Crystal & Space group & Case & measured & Method & Remark & Volume [Å³ per atom] \\
\hline
ordered Mg0.5Hg0.5Se & R3m, No. 160 & - & - & r2SCAN-L & - & 28.1 \\
KGdTe2 & R-3m & - & volume = 35.66 Å³/atom (diffraction) & CAM-B3LYP & - & 36.8 \\
Ba2TbSbO6 & Fm-3m & - & volume = 15.09 Å³/atom (diffraction) & r2SCAN meta-GGA & - & 15.2 \\
Y4GeBiSe2 & Imma & Imma order with 62% unlike pairs & - & PET-OMAD-S (machine-learned potential) & - & 25.5 \\
CoNi2Ga & P4/mmm, No. 123 & -3% equibiaxial strain in (001) & - & AM05 & - & 10.7 \\
C18H8N4O2 & P2_1/c, No. 14 & - & volume = 10.16 Å³/atom (296 K, diffraction) & rVV10 & - & 9.7 \\
Mn5Mo2 & I4/mmm, No. 139 & - & - & PET-OMat-S (machine-learned potential) & - & 12.7 \\
Zr2V2SiGe & I4mm, No. 107 & - & - & r2SCAN meta-GGA & - & 16.6 \\
Au5Ni2 & I4/mmm, No. 139 & pressure: 2 GPa & - & DFT (PBEsol) & - & 14.9 \\
CrOF2 & P4/mmm, No. 123 & - & - & MS0 & not the ground state & 13.0 \\
AgAlTiS4 & C2, No. 5 & - & - & PET-OMAD-S (machine-learned potential) & - & 22.0 \\
NbMoS4 & R3m, No. 160 & - & - & rev-vdW-DF2 & - & 18.3 \\
ScV2B6 & P6_3/mmc, No. 194 & - & - & OFR2 & - & 8.4 \\
L12 TiPd3 & - & -2% equibiaxial strain in (111) & unstrained TiPd3 (Pm-3m): volume = 13.94 Å³/atom (diffraction) & DFT (PBEsol) & - & 14.1 \\
CrPt4AuP & P4/mmm, No. 123 & - & - & PET-OMat-S (machine-learned potential) & - & 15.7 \\
Heusler MnCo2Sn & - & +0.5% equibiaxial strain in (111) & unstrained MnCo2Sn (Fm-3m): volume = 13.57 Å³/atom (diffraction) & DFT (PBEsol) & - & 12.9 \\